First-principles data

DFT-PBEsol gives Pb2TiTaO6 (#87) an atomic volume of 12.6 Å³ per atom.
DFT-PBE gives LuTaO4 (I-4m2) an atomic volume of 14.4 Å³ per atom. In experiments on LuTaO4 (P2/c), the volume is 11.92 Å³/atom (diffraction).
DFT-PBEsol predicts that In3Al3P4As2 (#8) ((010) plane strained biaxially by -0.8%) has a length of lattice vector a of 14.91 Å, a b lattice parameter of 4.080 Å, a lattice constant c of 9.583 Å, a volumetric mass density of 4.139 g cm⁻³, a mean nearest-neighbour distance of 2.416 Å and a shortest P–neighbor distance in the first coordination shell of 2.349 Å.
DFT-PBEsol gives Mg2CdCaSe4 (Cm) (+2% biaxial strain in the (001) plane) an atomic volume of 29.0 Å³ per atom.